PBEsol run on FeCo (Pm-3m, No. 221), -2% uniaxial strain along [111] finished: a = 2.787 Å, ρ_calc = 8.806 g cm⁻³, mean nearest-neighbor separation = 2.374 Å, shortest Co nearest-neighbour distance = 2.374 Å, distance from Co to its farthest first-shell neighbor = 2.427 Å, average Poisson strain = 0.452 %; vs lab value: unstrained FeCo (wairauite, Pm-3m): density 8.23 g/cm³ (calculated from X-ray cell); unstrained FeCo (B2, Pm-3m): a = 2.85 Å (298 K)
PBE run on ordered Hg0.5Cd0.5CO3 (R-3, No. 148), +4.5% biaxial strain in the (0001) plane finished: a = 5.295 Å, cell parameter along the c axis = 15.82 Å, ρ_calc = 5.616 g cm⁻³, mean nearest-neighbor separation = 1.528 Å, shortest Hg nearest-neighbour distance = 2.474 Å, distance from Hg to its farthest first-shell neighbor = 2.474 Å
PBEsol run on PbSbAsO6 (P-31c), -2.4% biaxial strain in the (0001) plane finished: a = 5.016 Å, cell parameter along the c axis = 11.09 Å, ρ_calc = 6.874 g cm⁻³, mean nearest-neighbor separation = 1.940 Å, shortest Sb nearest-neighbour distance = 1.983 Å, distance from Sb to its farthest first-shell neighbor = 1.983 Å
PBEsol run on HfSc2SrO6 (R32, No. 155) finished: a = 5.608 Å, cell parameter along the c axis = 13.69 Å, ρ_calc = 6.040 g cm⁻³, mean nearest-neighbor separation = 2.036 Å
PBE run on ordered Ta0.5Nb0.5P2 (Cm, No. 8), -0.75% uniaxial strain along [100] finished: a = 8.833 Å, b-axis lattice constant = 3.290 Å, cell parameter along the c axis = 7.554 Å, ρ_calc = 6.874 g cm⁻³, mean nearest-neighbor separation = 2.462 Å, shortest Nb nearest-neighbour distance = 2.577 Å
PBE run on RuTiSrBaO6 (P4mm, No. 99), -2.25% biaxial strain in the (110) plane finished: a = 3.959 Å, cell parameter along the c axis = 7.863 Å, ρ_calc = 6.335 g cm⁻³, mean nearest-neighbor separation = 2.112 Å, shortest O nearest-neighbour distance = 1.889 Å, distance from O to its farthest first-shell neighbor = 2.021 Å
PBEsol run on PbZrSr2O6 (Amm2, No. 38), at 2 GPa finished: a = 8.299 Å, b-axis lattice constant = 5.893 Å, cell parameter along the c axis = 5.925 Å, ρ_calc = 6.529 g cm⁻³, mean nearest-neighbor separation = 2.166 Å, mean bond length between the Pb site and its 6 nearest neighbours = 2.110 Å
r²SCAN run on ordered PbSe0.875Te0.125 (C2/m, No. 12), -2% biaxial strain in the (100) plane finished: a = 15.49 Å, b-axis lattice constant = 8.622 Å, cell parameter along the c axis = 7.473 Å, ρ_calc = 8.214 g cm⁻³, mean nearest-neighbor separation = 3.072 Å, shortest Te nearest-neighbour distance = 3.176 Å
r²SCAN run on ordered Sn0.125Si0.875C (Pm, No. 6) finished: a = 5.441 Å, b-axis lattice constant = 3.136 Å, cell parameter along the c axis = 10.29 Å, ρ_calc = 3.890 g cm⁻³, mean nearest-neighbor separation = 1.892 Å, lattice angle β of the conventional cell = 90.03 °
PBE run on Li2NaF3 (I4/mmm, No. 139) finished: a = 3.096 Å, cell parameter along the c axis = 12.76 Å, ρ_calc = 2.550 g cm⁻³, mean nearest-neighbor separation = 2.011 Å, shortest Na nearest-neighbour distance = 2.189 Å, distance from Na to its farthest first-shell neighbor = 2.243 Å
PBE run on CoNbAs (Pnma, No. 62) finished: a = 6.315 Å, b-axis lattice constant = 3.761 Å, cell parameter along the c axis = 7.167 Å
PBE+D3(BJ) run on Al2B4N5As (P3m1, No. 156), at 6 GPa finished: a = 2.572 Å, cell parameter along the c axis = 20.19 Å, ρ_calc = 3.478 g cm⁻³, mean nearest-neighbor separation = 1.672 Å, shortest Al nearest-neighbour distance = 1.823 Å, distance from Al to its farthest first-shell neighbor = 2.259 Å
PBEsol run on CsLuS2 (P63/mmc) finished: a = 3.953 Å, cell parameter along the c axis = 15.79 Å, ρ_calc = 5.781 g cm⁻³, mean nearest-neighbor separation = 2.870 Å, shortest Cs nearest-neighbour distance = 3.397 Å, distance from Cs to its farthest first-shell neighbor = 3.397 Å; vs lab value: a = 3.98 Å
PBE run on Dy3Mn2Ga3 (Cmcm) finished: a = 4.299 Å, b-axis lattice constant = 10.97 Å, cell parameter along the c axis = 14.18 Å
rev-vdW-DF2 run on CrBiS2Br2 (Pmm2, No. 25), +2.4% uniaxial strain along [010] finished: a = 3.742 Å, b-axis lattice constant = 5.298 Å, cell parameter along the c axis = 8.096 Å, ρ_calc = 5.018 g cm⁻³, mean nearest-neighbor separation = 2.610 Å, shortest Br nearest-neighbour distance = 2.534 Å
PBEsol run on ZrSi2O6 (C222, No. 21), at 2 GPa finished: a = 5.157 Å, b-axis lattice constant = 9.829 Å, cell parameter along the c axis = 5.983 Å, ρ_calc = 2.666 g cm⁻³, mean nearest-neighbor separation = 1.653 Å, mean bond length between the Zr site and its 4 nearest neighbours = 1.940 Å